orthorhombic sulfurous anhydride (Aea2, no. 41) by B1WC → energy at which optical absorption first reaches 10 per micrometre 5.158 eV, optical reflectance for 589 nm light 6.282 %, index of refraction n for 589 nm light 1.669, imaginary refractive index (589 nm) 0.000, index of refraction n for 193 nm light 2.236, imaginary refractive index (193 nm) 0.626 [experiment: SO2 (Aea2): refractive index 1.48 (film, at 670 nm, 85 K, two-angle laser interferometry)]